With DFT (r2SCAN), we obtain for a Pb-for-Ag substitution in trigonal Ag2IrF6 in P-31m (8.33% Pb) a net spin magnetization integrated over the cell of 5 μ_B and a maximum site-projected spin moment of 0.479 μ_B.

With r2SCAN+D3(BJ), we obtain for a neutral Ga vacancy (4-fold site) in In2Ga4N5As in P3 (36-atom cell) a net spin magnetization integrated over the cell of 3 μ_B and a maximum site-projected spin moment of 0.601 μ_B.

Calculations on a neutral I vacancy in orthorhombic Li3ClI2 in Imm2 (30-atom cell) with WC yield a net spin magnetization integrated over the cell of 1 μ_B and a maximum site-projected spin moment of 0.028 μ_B.

With DFT (r2SCAN), we obtain for a S-for-O substitution (site 1 of 2) in rhombohedral CaNi4O8 in R-3m (1 in 16) a net spin magnetization integrated over the cell of 3.962 μ_B and a maximum site-projected spin moment of 1.689 μ_B.

In experiments on Fe2B (I4/mcm), the ordered moment is 1.9 μB (tetragonal CuAl2-type, for Fe). Calculations on tetragonal Fe2B in I4/mcm with HSEsol yield a net spin magnetization integrated over the cell of 40.73 μ_B and a maximum site-projected spin moment of 2.800 μ_B.

With DFT (PBEsol), we obtain for Nb substituting for U in Cs2UO4 in I4/mmm (1 in 5) a net spin magnetization integrated over the cell of 1 μ_B and a maximum site-projected spin moment of 0.113 μ_B.

Calculations on a Bi-for-Al substitution (next to 3 C) in rhombohedral Al6C3N2 in R-3m (1 in 18) with PBE0 (remark: doubtful: the k-mesh, or the interpolation on it, may be too coarse) yield a net spin magnetization integrated over the cell of 0.000 μ_B.

With r2SCAN+D3(BJ), we obtain for a K-for-Ba substitution (10-fold site) in tetragonal Ba3VO5 in I4/mcm (1 in 12) a net spin magnetization integrated over the cell of 3 μ_B and a maximum site-projected spin moment of 0.729 μ_B.

With SOGGA, we obtain for a neutral Ga vacancy (site 1 of 3) in In4Ga3Sb7 in Cm (42-atom cell) a net spin magnetization integrated over the cell of 0.978 μ_B and a maximum site-projected spin moment of 0.099 μ_B.

With hybrid DFT (HSE06), we obtain for a neutral Fe-on-Ti antisite in trigonal Ti3FeAl3Si2 in P31m (27-atom cell) (remark: doubtful) a net spin magnetization integrated over the cell of 2.475 μ_B.

Calculations on a Sr-for-K substitution (site 1 of 2) in rhombohedral K2ScTlCl6 in R3 (1 in 8) with DFT (r2SCAN) yield a net spin magnetization integrated over the cell of 1 μ_B and a maximum site-projected spin moment of 0.231 μ_B.

With rVV10, we obtain for a P-for-Cu substitution in orthorhombic copper(II) metasilicate in Pmma (1 in 6) (remark: not the ground state) a net spin magnetization integrated over the cell of 4 μ_B and a maximum site-projected spin moment of 0.633 μ_B.

Calculations on a Sb-for-Mg substitution in tetragonal Mg2CdZn2Te5 in I-4m2 (1 in 6) with DFT (r2SCAN) yield a net spin magnetization integrated over the cell of 1 μ_B and a maximum site-projected spin moment of 0.364 μ_B.

With hybrid DFT (HSE06), we obtain for a neutral C vacancy (site 2 of 2) in cubic Si8C7Ge in F-43m (64-atom cell) (remark: doubtful) a net spin magnetization integrated over the cell of 0.250 μ_B and a maximum site-projected spin moment of 0.017 μ_B.

Calculations on an Au-for-Pd substitution (site 2 of 2) in monoclinic palladium(II) diphosphate in C2/c (1 in 8) with vdW-DF-cx yield a net spin magnetization integrated over the cell of 1 μ_B and a maximum site-projected spin moment of 0.477 μ_B.

Calculations on a neutral N vacancy (site 2 of 6) in orthorhombic GaAl5N6 in Amm2 (48-atom cell) with r2SCAN+D3(BJ) yield a net spin magnetization integrated over the cell of 1 μ_B and a maximum site-projected spin moment of 0.052 μ_B.

Calculations on a Ge-for-P substitution (3-fold site) in trigonal Ca3Cu2Zn2P4 in P-3m1 (1 in 12) with DFT (r2SCAN) (remark: doubtful) yield a net spin magnetization integrated over the cell of 0.241 μ_B and a maximum site-projected spin moment of 0.024 μ_B.

With r2SCAN+D3(BJ)-ATM, we obtain for Hf substituting for Bi (site 1 of 3) in Bi3InSe6 in Cm (1 in 9) (remark: doubtful) a net spin magnetization integrated over the cell of 0.996 μ_B.

With AM05, we obtain for a neutral O vacancy (site 6 of 7) in triclinic BaCuP2O7 in P-1 (44-atom cell) (remark: doubtful: the moment doesn't fit the electron count, so bands are partly filled on this k-mesh) a net spin magnetization integrated over the cell of 0.602 μ_B and a maximum site-projected spin moment of 0.556 μ_B.

With GAM, we obtain for Te substituting for Br (site 3 of 6) in RbGaBr6 in P1 (1 in 18) a net spin magnetization integrated over the cell of 1 μ_B and a maximum site-projected spin moment of 0.415 μ_B.

With MS1, we obtain for Sb substituting for Cd in CdSnZn2Te4 in I-4 (1 in 4) (remark: doubtful) a net spin magnetization integrated over the cell of 0.500 μ_B and a maximum site-projected spin moment of 0.103 μ_B.

Calculations on V substituting for Ag in chalcopyrite AgAlSe2 in I-42d (25% V) with PBEsol+U yield a net spin magnetization integrated over the cell of 3.958 μ_B and a maximum site-projected spin moment of 3.098 μ_B.

Calculations on a Ge-for-P substitution (site 1 of 3) in rhombohedral AlB4P3As2 in R3m (1 in 12) with r2SCAN+D3(BJ) (remark: doubtful: the moment doesn't fit the electron count, so bands are partly filled on this k-mesh) yield a net spin magnetization integrated over the cell of 0.552 μ_B and a maximum site-projected spin moment of 0.030 μ_B.

Calculations on a vanadium-for-Ti substitution in cubic Ba2ZrTiO6 in Fm-3m (1 in 4) with DFT (r2SCAN) yield a net spin magnetization integrated over the cell of 1 μ_B and a maximum site-projected spin moment of 0.850 μ_B.